Simulation summary

r2SCAN+D3(BJ) gives orthorhombic Hf$_3$TeSe (Cmcm, #63) a density of states within about 0.4 eV of the Fermi energy of 0.391 states/eV per atom, a highest phonon frequency at q = 0 for the cell used in the calculation of 200.1 1/cm and an E$_{mix}$ (ref. Hf$_3$Te$_2$ and Hf$_3$Se$_2$, both I4/mmm) of 11.55 meV per atom.
DFT-HSE06 predicts that tetragonal Pt$_2$Si (I4/mmm, #139) (+1.2% biaxial strain in the (100) plane) has a lowest optical phonon frequency at Γ (imaginary shown as negative) of 132.2 1/cm.
DFT-HSE06 gives monoclinic Ni$_5$Ge (C2/m, #12) (remark: doubtful) a mean atomic volume of 11.3 A^3/atom.
DFT-r2SCAN gives tetragonal MoFe$_2$Rh (I4/mmm, #139) (remark: doubtful) a density of states within about 0.2 eV of the Fermi energy of 0.887 states/eV per atom, a ⟨v$_F$⟩ of 3.639 10⁵ m/s, a near-E$_F$ spin polarization of -46.78 %, a polycrystalline shear modulus in the Voigt-Reuss-Hill approximation of 63.79 GPa, a VRH Young's modulus of 173.3 GPa and an elastic modulus C$_{11}$ of 247.4 GPa.
DFT-r2SCAN predicts that trigonal K$_3$InNb$_2$O$_8$ (P-3m1, #164) has a lowest optical phonon frequency at Γ (imaginary shown as negative) of 16.79 1/cm, an average ε$_∞$ of 3.119 and a direction-averaged n(0) of 1.766.
HSE06+D3(BJ) predicts that monoclinic MgSnO$_3$ (P2$_1$/m, #11) (+3% biaxial strain in the (001) plane, other dimensions held) has a computed smallest direct gap of 3.467 eV, an elastic strain energy of 16.03 meV per atom and a mean in-plane normal stress in the tension-positive convention of 6.038 GPa.
DFT-HSE06 predicts that tetragonal LaTa$_2$Ir$_2$ (I4/mmm, #139) has a mean atomic volume of 21.1 A^3/atom.
PBEsol+SOC predicts that tetragonal MnIn (P4/mmm, #123) has a net magnetic moment μ of 1.39 μB/atom.
MACE-MPA-0 (machine-learned potential) gives hexagonal Al (P6/mmm, #191) a lowest optical phonon frequency at Γ (imaginary shown as negative) of -66.58 1/cm.
SG4 predicts that cubic MgLa$_3$O (Pm-3m, #221) has a bulk elastic modulus of 60 GPa.
Measurements on unstrained MgGeO3 (R-3) find a highest zone-centre phonon of 722 cm⁻¹ (powder, Raman and infrared spectroscopy). MACE-MPA-0+D3(BJ) (machine-learned potential) predicts that ilmenite-type MgGeO$_3$ (+3% biaxial strain in the (10-10) plane, other dimensions held) (remark: without LO-TO splitting) has a highest phonon wavenumber at q = 0 (without LO–TO splitting) of 639 1/cm.
DFT-HSE06 predicts that rhombohedral LiFeF$_6$ (R-3, #148) (on the lattice of LiOsF6) (remark: doubtful: two programs disagree under PBEsol) has a maximum spin magnetic moment on a single atom of 2.595 Bohr magnetons.
DFT-PBEsol gives tetragonal Rh$_2$ZnSi (P4/mmm, #123) a direction-averaged ρλ of 12.65 10⁻¹⁶ Ω m², an in-plane ρλ product of 16.11 10⁻¹⁶ Ω m², a ρ × λ parallel to the c axis of 8.855 10⁻¹⁶ Ω m², a Voigt-Reuss-Hill Poisson ratio ν$_{VRH}$ of 0.339, an aggregate compressional wave velocity V$_P$ of 5.683 km/s and a polycrystalline transverse sound velocity of 2.805 km/s.
DFT (LDA) predicts that monoclinic PbHgTeSe (Cm, #8) (remark: doubtful: it relaxed to a cell whose proportions differ from the given one's by over 8%) has a mean atomic volume of 32.1 A^3/atom.
DFT-PBEsol predicts that BeCd3Te2Se2 (Cmm2) has a computed band-gap energy of 0.89 eV.
DFT (LDA) predicts that trigonal BaY$_3$Al$_8$ (P3m1, #156) has a density of states within about 0.4 eV of the Fermi energy of 0.556 states/eV per atom.
DFT-r2SCAN gives hexagonal CuInBi (P6$_3$mc, #186) a density of states within about 0.2 eV of the Fermi energy of 0.438 states/eV per atom.
DFT-PBEsol gives rhombohedral ZnHfO$_3$ (R3c, #161) a mean atomic volume of 11.5 A^3/atom.
GFN1-xTB (tight binding) gives rhombohedral In$_4$GaP$_4$Sb (R3m, #160) a mean atomic volume of 26.8 A^3/atom.
PET-OMAD-S+D3(BJ) (machine-learned potential) predicts that Ti2Sn3S7Se3 (P3m1) (+1.5% uniaxial strain along [11-20]) (remark: without LO-TO splitting) has a highest phonon wavenumber at q = 0 (without LO–TO splitting) of 364 1/cm.
N12 gives Nb8Ni3Ru (C2/m) (-2% biaxial strain in the (001) plane) a mean atomic volume of 15.2 A^3/atom.
DFT-HSE06 gives hexagonal Zr$_2$Zn$_2$GaAl (P-6m2, #187) a bulk elastic modulus of 115 GPa.
rev-vdW-DF2 predicts that monoclinic As$_4$Se$_5$ (P2$_1$/m, #11) (at 6 GPa) has a computed smallest direct gap of 0.899 eV.
In the lab, ZrO2 (monoclinic, P21/c) shows a highest zone-centre phonon of 757 cm⁻¹ (highest Raman-active mode, Raman spectroscopy). DFT-PBEsol gives ZrO2 (Pca21) (remark: without LO-TO splitting) a highest phonon wavenumber at q = 0 (without LO–TO splitting) of 711 1/cm.
DFT-HSE06 gives monoclinic Ba$_3$Zn$_2$Sb$_4$ (C2/m, #12) a lowest optical phonon frequency at Γ (imaginary shown as negative) of 49.58 1/cm.
DFT-r2SCAN predicts that hexagonal TiSe (P6$_3$/mmc, #194) (+1% uniaxial strain along [0001], other dimensions held) (remark: without LO-TO splitting) has a highest phonon wavenumber at q = 0 (without LO–TO splitting) of 257 1/cm.
SG4 gives Sr3AsBr3 (Pm-3m, no. 221) a lowest optical phonon frequency at Γ (imaginary shown as negative) of 30.54 1/cm, an average ε$_∞$ of 4.985, a direction-averaged n(0) of 2.233 and a double refraction (n$_e$ − n$_o$) of 0.000.
Experimentally, unstrained CuAlS2 (I-42d) has a static permittivity of 7. DFT-PBEsol predicts that chalcopyrite CuAlS$_2$ (+1% uniaxial strain along [001]) has a static dielectric constant κ of 8.8.
DFT-PBEsol gives tetragonal MoSi$_2$C$_3$ (I-4m2, #119) a bulk elastic modulus of 220 GPa.
DFT (LDA) gives SrGeF6 (Fm-3m) (remark: doubtful) a reciprocal of the direction-averaged inverse hole effective mass of 6.731 m_0.
HISS gives CsKPbF6 (P3m1) a computed band-gap energy of 6.98 eV.
DFT-r2SCAN gives SrNiMn2 (R3m) (remark: not the ground state) a lowest optical phonon frequency at Γ (imaginary shown as negative) of 73.98 1/cm.